Computed values

- ζ′-Au5Sn: LDA (remark: doubtful) D(E) averaged from about 0.4 eV below to about 0.4 eV above EF 0.273 states/eV per atom
- LuRuB4 (Pbam, #55), (010)-oriented surface, 11.4 Å film: PBE surface energy 2.90 J/m^2
- ReRu (P-3m1, #164), (10-10)-oriented surface, 4.8 Å film: PET-OMat-S (machine-learned potential) surface energy 2.75 J/m^2
- W2Mo (Fmmm), (001) surface, 20.2 Å film: PBEsol calculated bandgap energy 0.00 eV
- ordered Ga0.6Al0.4Sb (I-4m2, #119), (100)-oriented surface, 8.8 Å film: PBE+D3(BJ) ionization potential 4.54 eV
- Sr2ZrTiO6 (P4/mmm, #123): PBEsol V/N 12.9 Å^3/atom
- Ge2N2O (Cmc21, #36), (010)-oriented surface, 11.7 Å film: HSE06 calculated bandgap energy 3.04 eV
- NaCl-type SnSe, (001)-oriented surface, 6.0 Å film: PBEsol calculated bandgap energy 0.67 eV; vs expt.: bulk SnSe (orthorhombic (GeS-type, Pnma)): band gap = 0.99 eV (single crystal, 20 K, x-polarised optical absorption)
- PtNiSi2 (Pmn21, #31), (100)-oriented surface, 5.3 Å film: PBE work function φ 4.67 eV
- Ir2Co3 (Immm, #71), (001)-oriented surface, 6.5 Å film: LDA (remark: doubtful: it includes the strain energy of another functional's geometry) surface energy 3.84 J/m^2
- GeSSe (P3m1, #156), two-dimensional (2D) nanosheet, 2 layers: SCAN (remark: doubtful: the gap is so narrow that the bands may be crossed or inverted) calculated bandgap energy 0.11 eV
- NbMo (Cmmm, #65), (010)-oriented surface, 9.1 Å film: PBE D(E) averaged from about 0.2 eV below to about 0.2 eV above EF 0.886 states/eV per atom